Calculated properties

Q: What does DFT (r2SCAN) give for orthorhombic HfNbZn [Amm2]?
A: The interband contribution to ε2 at 0.5 eV is 83, the interband contribution to ε2 at 0.75 eV is 59, the interband contribution to ε2 at 1 eV is 44, the interband contribution to ε2 at 1.25 eV is 33, the interband contribution to ε2 at 1.5 eV is 26 and the interband contribution to ε2 at 2 eV is 21.

Q: What does DFT (r2SCAN) give for orthorhombic Nb3C2 [Fddd]?
A: The mean Bader effective charge QB of Nb is 1.26 e and the mean Bader effective charge QB of C is -1.89 e.

Task: estimate the DFT (r2SCAN) result for hexagonal LaIr6Sn4 [P-6m2].
Answer: ħω_p (intraband, unscreened) 2.76 eV, lowest principal unscreened plasma frequency 2.51 eV, position of the lowest plasmon resonance 17.66 eV, solar absorptivity of the opaque material 47 %, T_lum (film thickness 10 nm) 23 % and energy width ΔE of the hyperbolic window 0.00 eV

Q: What does r²SCAN+rVV10 give for rhombohedral La8SbAs3Te4 [R-3m]?
A: The compression modulus is 64 GPa.

Q: What does r²SCAN+rVV10 give for monoclinic Y6BiSb3Se2 [C2/m]?
A: The lightness (L*) is 65, the redness (a*) is -3, the CIELAB yellow-blue coordinate b* is -2 and the C*ab is 4.

Q: What does r²SCAN+rVV10 give for monoclinic AgSb2Se4 [C2/m]?
A: The NN Ag–Se separation is 2.73 Å and the NN Sb–Se separation is 2.76 Å.

Q: What does r²SCAN shifted to the HSE06 gap give for Pb3Al2F12 [P21/c]?
A: The index of refraction for 589 nm light polarized perpendicular to the bc-plane is 1.68, the refractive index n in the crystallographic c direction at λ = 589 nm is 1.69 and the refractive index nb at 589 nm is 1.69.

Task: estimate the r²SCAN+rVV10 result for monoclinic C4H4BaO6 [P21/c].
Answer: NN H–O separation 0.98 Å, NN H–C separation 1.09 Å, NN C–O separation 1.25 Å and NN Ba–O separation 2.66 Å

Task: estimate the DFT (r2SCAN) result for orthorhombic Y7Ni2Se2 [Imm2].
Answer: NN Y–Ni separation 2.77 Å and NN Y–Se separation 2.99 Å

Task: estimate the r²SCAN+rVV10 result for orthorhombic P [Pmna].
Answer: ε′(633 nm) 13 and optical dielectric constant (imaginary part, 633 nm) 2.8

Q: What does DFT (r2SCAN) give for orthorhombic MgZr2O5 [Cmcm]?
A: The pressure coefficient of the band gap dE_g/dP is 12.6 meV/GPa, the theoretical band gap volume deformation potential is -1.93 eV, the theoretical logarithmic volume derivative of the minimum direct bandgap is -1.68 eV and the bulk modulus −V(∂P/∂V) is 153 GPa.

Task: estimate the r²SCAN+U result for orthorhombic Ba4CoTi2O10 [Cmce].
Answer: effective hole mass parallel to b 7.2 m_e, effective mass of holes in the a direction 13 m_e and m*h,∥c 18 m_e

Task: estimate the DFT (r2SCAN) result for rhombohedral Pt2AuGe4 [R-3m].
Answer: lightness (L*) 81, redness (a*) 5, CIELAB yellow-blue coordinate b* -1 and C*ab 5

Task: estimate the r²SCAN+rVV10 shifted to the HSE06 gap result for C12H32N2O9 [C2].
Answer: refractive index n in the crystallographic c direction at λ = 589 nm 1.54, refractive index along the a axis at 589 nm 1.55 and refractive index nb at 589 nm 1.58

Task: estimate the r²SCAN+U result for triclinic K2BaPu3O12 [P-1].
Answer: heat of formation -2.5 eV atom⁻¹

Q: What does r²SCAN+rVV10 give for tetragonal Y5Bi4As [I4/mmm]?
A: The elastic stiffness constant C11 is 113 GPa, the elastic stiffness constant C12 is 57.5 GPa, the elastic stiffness constant C13 is 19.0 GPa, the elastic stiffness constant C33 is 153 GPa, the elastic stiffness constant C44 is 27.5 GPa and the elastic stiffness constant C66 is 67.5 GPa.

Task: estimate the DFT (r2SCAN) result for tetragonal MgMn2Rh3 [P4/mmm].
Answer: d(log moment)/d(log volume) 0.49 and bulk modulus −V(∂P/∂V) 155 GPa

Task: estimate the DFT (r2SCAN) result for orthorhombic Ba4AgAuO6 [Cmcm].
Answer: electron occupation of the 2p subshell per oxygen atom 5.3 and normalized first moment of the occupied O 2p projected density of states about the VBM -1.97 eV

Task: estimate the DFT (r2SCAN) result for Co2Ni3Cu [P-3m1].
Answer: average Bader volume per Co atom 10.6 Å³, average Bader volume per Ni atom 10.9 Å³ and average Bader volume per Cu atom 10.7 Å³

Q: What does DFT (r2SCAN) give for pyrochlore Sm2Ti2O7?
A: The bulk modulus divided by modulus of rigidity is 1.88, the longitudinal speed of sound is 7.40 km/s, the transverse acoustic velocity is 4.12 km/s, the average sound speed v_avg is 4.59 km/s, the Debye temperature is 594 K and the theoretical minimum κL is 1.6 W/mK.

Task: estimate the r²SCAN+rVV10 result for orthorhombic BaH2I [Amm2].
Answer: in-plane conduction-band effective mass 0.44 m_e, electron effective mass mn* (density of states) 1.5 m_e, 300 K effective density of conduction-band states NC 4.5e+19 per cm³, gap to the next-higher conduction band 0.77 eV, valence-band hole effective mass 1.4 m_e and in-plane hole effective mass 2.5 m_e

Task: estimate the DFT (r2SCAN) result for tetragonal Sr2Pd3InAs4 [P-4m2].
Answer: NN Pd–As separation 2.51 Å, NN In–As separation 2.75 Å and NN Sr–As separation 3.35 Å

Task: estimate the r²SCAN+rVV10 result for K6MnTe4 [P63mc].
Answer: average volume per atom 39 Å^3/atom
Measurements on K6MnTe4 (P63mc) find a volume of 39.30 Å³/atom (diffraction).

Task: estimate the DFT (r2SCAN) result for monoclinic Bi2CuSbO6 [P21/c].
Answer: effective mass of holes at 19° to the bc-plane normal 6.0 m_e, effective hole mass parallel to b 7.9 m_e and hole effective mass mh* at 19° from [001] 7.9 m_e